{"compound": "ordered Si0.125Ge0.875", "space_group": "P-4m2", "system": "pressure: 8 GPa", "method": "r2SCAN", "theoretical electronic band gap [eV]": 0.52}
{"compound": "Ba2IrPdO6", "space_group": "Fm-3m", "method": "HSE06", "remark": "not the ground state; doubtful: it includes the strain energy of another functional's geometry", "ΔEf [eV atom⁻¹]": -1.50}
{"compound": "ordered Ta0.25Nb0.75Ru", "space_group": "Imm2", "method": "PBEsol", "ΔEf [eV atom⁻¹]": -0.23}
{"compound": "ordered CaCdSi0.25Ge0.75", "space_group": "I4mm", "method": "SevenNet-0 (machine-learned potential)", "ΔEf [eV atom⁻¹]": -0.45}
{"compound": "CdK2GeS4", "space_group": "C2", "method": "HSE06", "me* [m0]": 0.35}
{"compound": "Cu8Mn", "space_group": "I4/mmm", "method": "MACE-MPA-0 (machine-learned potential)", "remark": "not the ground state", "lowest zone-centre optic mode frequency (negative when imaginary) [1/cm]": 130.8}
{"compound": "AgCu3Cl4", "space_group": "I-42m", "method": "GFN1-xTB (tight binding)", "lowest zone-centre optic mode frequency (negative when imaginary) [1/cm]": 56.51}
{"compound": "Zn3Cd2MgSe6", "space_group": "P3m1", "method": "PET-MAD-S 1.6 (machine-learned potential)", "C44 [GPa]": 17.26, "Poisson's ratio (Voigt–Reuss–Hill average)": 0.327, "longitudinal wave velocity of the polycrystalline aggregate [km/s]": 3.998, "vt (polycrystal) [km/s]": 2.025, "Debye temperature from elastic constants [K]": 230.2}
{"compound": "Ag2SiS3", "space_group": "Cc", "system": "-2% axial strain in the [010] direction", "method": "HSE06", "volume [Å^3/atom]": 21.4}
{"compound": "ordered CdS0.25Se0.5Te0.25", "space_group": "P-4m2", "method": "PBE0", "theoretical electronic band gap [eV]": 2.05}
{"compound": "Sn2Cu2Sr", "space_group": "C2/m", "system": "+2% axial strain in the [001] direction", "method": "PET-MAD-S 1.6 (machine-learned potential)", "energy relative to the unstrained structure [meV/atom]": 2.623, "uniaxial stress (tension positive) [GPa]": 1.878}
{"compound": "ordered Ag2TiSTe1.5Se0.5", "space_group": "P1", "method": "PBEsol", "remark": "without LO-TO splitting", "highest-frequency Γ mode without LO–TO splitting [1/cm]": 401}
{"compound": "HfNCl", "space_group": "R-3m", "method": "r2SCAN+rVV10+SOC", "remark": "doubtful: it relaxed to a cell whose proportions differ from the given one's by over 8%", "theoretical smallest valence-to-conduction band gap at the same k-point [eV]": 2.854, "experiment": "smallest direct gap 4.0 eV (powder, optical spectroscopy)"}
{"compound": "ordered NaGa0.5Al0.5O2", "space_group": "I-4", "method": "HSE06", "volume [Å^3/atom]": 12.6}
{"compound": "SnSr2O3Se", "space_group": "Ama2", "method": "PBEsol", "remark": "doubtful", "mh* (harmonic average over directions) [m0]": 0.995}
{"compound": "ordered GaTe0.25S0.75", "space_group": "P3m1", "system": "-0.75% equibiaxial strain in (0001)", "method": "HSE06+D3(BJ)", "theoretical smallest valence-to-conduction band gap at the same k-point [eV]": 1.009, "half-trace of the in-plane stress tensor (compression negative) [GPa]": -1.827, "energy relative to the unstrained structure [meV/atom]": 1.087}
{"compound": "ordered MgHf1.5Zr0.5In3", "space_group": "I4mm", "method": "r2SCAN+D3(BJ)-ATM", "volume [Å^3/atom]": 21.5}
{"compound": "SnSrSe2", "space_group": "R-3m", "method": "LDA", "volume [Å^3/atom]": 28.0}
{"compound": "TiSi3C4", "space_group": "Pmm2", "system": "+0.5% equibiaxial strain in (001)", "method": "r2SCAN+D3(BJ)-ATM", "lowest zone-centre optic mode frequency (negative when imaginary) [1/cm]": 206.6, "orientationally averaged electronic relative permittivity εr,∞": 9.170, "n∞ (orientational average)": 3.028}
{"compound": "Ni3Sn", "space_group": "P63/mmc", "system": "+0.8% biaxial strain in the (0001) plane", "method": "LDA+SOC", "average DOS within approximately ±0.2 eV of the Fermi level [states/eV per atom]": 0.604}
{"compound": "Rh6Zr2B", "space_group": "Fm-3m", "method": "HISS", "volume [Å^3/atom]": 14.0}
{"compound": "LaLuS2F2", "space_group": "C2/m", "method": "r2SCAN", "me* [m0]": 0.47}
{"compound": "ordered Sn0.375Ge0.625", "space_group": "Amm2", "method": "mBEEF", "remark": "doubtful: it includes the strain energy of another functional's geometry", "ΔEf [eV atom⁻¹]": 0.09}
{"compound": "GaMn", "space_group": "P213", "system": "pressure: 15 GPa", "method": "HSE06", "net magnetic moment μ [μB/atom]": 1.64}
{"compound": "In4AlPAs4", "space_group": "Imm2", "system": "at 3 GPa", "method": "PBEsol", "volume [Å^3/atom]": 25.3}
{"compound": "Y4CNO2", "space_group": "I4/mmm", "method": "WC", "theoretical electronic band gap [eV]": 0.00}
{"compound": "In4PAsSb2", "space_group": "I-4", "method": "r2SCAN", "cell length a [Å]": 6.285, "unit cell dimension c [Å]": 12.51, "mass per unit volume [g/cm^3]": 5.436, "mean NN distance [Å]": 2.652}
{"compound": "La2CoIrGe2", "space_group": "P-4m2", "method": "PBEsol+DMFT", "maximum long-time d-shell magnetic moment in the paramagnetic phase [μB]": 0.626, "instantaneous d-shell moment (maximum over sites) [μB]": 1.503, "quasi-particle mass in units of the bare band mass": 1.813}
{"compound": "Ti3Pt3Ge2Sn", "space_group": "I-4m2", "method": "PBEsol", "remark": "doubtful", "static relative permittivity": 24.7}
{"compound": "Zn2Ag2Ca", "space_group": "I4/mmm", "method": "PBEsol", "average DOS within approximately ±0.2 eV of the Fermi level [states/eV per atom]": 0.442, "shear modulus (VRH average) [GPa]": 18.65, "E_Hill [GPa]": 51.24, "C11 [GPa]": 73.78, "C12 [GPa]": 57.06, "C13 [GPa]": 65.76}
{"compound": "PbZr3Ca4O12", "space_group": "Im-3m", "method": "HSE06", "theoretical electronic band gap [eV]": 4.47}
{"compound": "SnHg4Se5", "space_group": "I4/mmm", "method": "r2SCAN", "volume [Å^3/atom]": 24.2}